Computed values

LaO₆TeV in #9 was studied in PBE+U, where its volume equals 14.0 Å^3/atom.

ordered CuCl₀.₅I₀.₅ in #99 was studied in r²SCAN+D4, where its direction-averaged hole mass m_h (harmonic mean) equals 0.870 m0.

Sn3ZnS4 in P3m1 was studied in r2SCAN meta-GGA, where its electron band mass equals 0.90 m0.

Within PBE+D3(BJ), AuI in P42/ncm (+1.5% biaxial strain in the (001) plane) is found to have an elastic strain energy of 0.914 meV per atom and a mean in-plane stress (negative in compression) of 0.302 GPa.

tetragonal BaTiO3 in P4mm was studied in SevenNet-l3i5 (machine-learned potential), where its volume equals 13.5 Å^3/atom. In the lab, it shows a volume of 12.81 Å³/atom (298 K, diffraction).

KMoOS in #160 was studied in revPBE, where its mean density of states in a window of roughly ±0.2 eV centred on E_F equals 0.444 states/eV per atom and its Fermi velocity averaged over the Fermi surface equals 4.388 10⁵ m/s.

NbS₈Sn₃ in #187 was studied in PBE+D3(BJ), where its heat of formation equals -0.46 eV per atom.

InO₃Sc in #148 (under biaxial strain of -1% in the (0001) plane) was studied in GGA-PBEsol, where its static k value equals 13.1.